Calculated properties

AgAlO2 (P63/mmc), -1.2% biaxial strain in the (11-20) plane / DD-r2SCANH / theoretical band-gap energy: 3.4 eV [observed: unstrained AgAlO2 (Pna21): band gap = 2.95 eV (powder)]
C$_{14}$H$_{8}$Te$_{2}$ (P2$_{1}$/c, monoclinic) / r2SCAN+D3(BJ) / theoretical band-gap energy: 2.1 eV
C10H12N2O8S2 (P-1) / HSE06+D3 / theoretical band-gap energy: 5.2 eV
ordered Ta$_{0.2}$Nb$_{0.8}$W (P4/mmm, tetragonal) / r²SCAN / theoretical band-gap energy: 0.0 eV
SrSnSe$_{2}$ (Pmc2$_{1}$, orthorhombic) / HSE06 / theoretical band-gap energy: 0.6 eV
Ag2ZnSi2 (C2/m) / HISS / theoretical band-gap energy: 0.0 eV
P (R$\bar{3}$m, rhombohedral), initial space group R$\bar{3}$m / HSE12s / theoretical band-gap energy: 0.0 eV [observed: P (A17, Cmce): band gap = 0.3 eV]
HfSTe (Aem2, orthorhombic), shear strain of +4.5% between the [001] and [010] directions / v2-sregTM / theoretical band-gap energy: 0.0 eV